{"compound": "Ru2Ni3Al3Si2", "space_group": "Amm2", "system": "+1% (001) biaxial strain", "method": "r2SCAN meta-GGA", "atomic volume [Å^3/atom]": 12}
{"compound": "C20H28Cl2O4", "space_group": "P21/c", "method": "HSE06+D3(BJ)", "atomic volume [Å^3/atom]": 9}
{"compound": "K2SnH5F", "space_group": "I4mm", "method": "r2SCAN meta-GGA", "atomic volume [Å^3/atom]": 16}
{"compound": "Sr4Ca2SnGeTe8", "space_group": "C2/m", "method": "r2SCAN meta-GGA", "atomic volume [Å^3/atom]": 35}
{"compound": "ZrS3", "space_group": "Cmcm", "system": "+0.5% uniaxial strain along [001]", "method": "HSE06+D3", "atomic volume [Å^3/atom]": 22}
{"compound": "Hf6RhPb2", "space_group": "P-62m", "system": "+1% [0001] uniaxial strain", "method": "r2SCAN meta-GGA", "atomic volume [Å^3/atom]": 22}
{"compound": "Ti2AlRuN4", "space_group": "P-6m2", "method": "MS-PBEl", "atomic volume [Å^3/atom]": 10}
{"compound": "TiCrAlC", "space_group": "P-3m1", "method": "PET-OMat-S (machine-learned potential)", "atomic volume [Å^3/atom]": 13}
{"compound": "C26H8Br2F14N2O4", "space_group": "P-1", "method": "DFT-LDA", "atomic volume [Å^3/atom]": 10, "measured": "volume 11.57 Å³/atom (100 K, diffraction)"}
{"compound": "TiSnPtTe6", "space_group": "Cm", "method": "rev-vdW-DF2", "atomic volume [Å^3/atom]": 28}
{"compound": "Ga2Al3PAs4", "space_group": "Imm2", "method": "r2SCAN meta-GGA", "atomic volume [Å^3/atom]": 22}
{"compound": "LuNbO4", "space_group": "I41/amd", "method": "MACE-MPA-0+D3(BJ) (machine-learned potential)", "atomic volume [Å^3/atom]": 14}
{"compound": "Cd2Sn2PSb3", "space_group": "C2", "system": "-1.2% biaxial strain in the (001) plane", "method": "r2SCAN meta-GGA", "atomic volume [Å^3/atom]": 32}
{"compound": "VCrGaC", "space_group": "P3m1", "system": "P3m1 atomic arrangement with 17% mixed pairs", "method": "MACE-MPA-0 (machine-learned potential)", "atomic volume [Å^3/atom]": 12}
{"compound": "Y2GaAl4Si", "space_group": "Amm2", "system": "+1.5% (001) biaxial strain", "method": "HSE06 hybrid DFT", "atomic volume [Å^3/atom]": 19}
{"compound": "C7H5BrTe2", "space_group": "P21", "method": "r²SCAN+D3(BJ)", "atomic volume [Å^3/atom]": 15}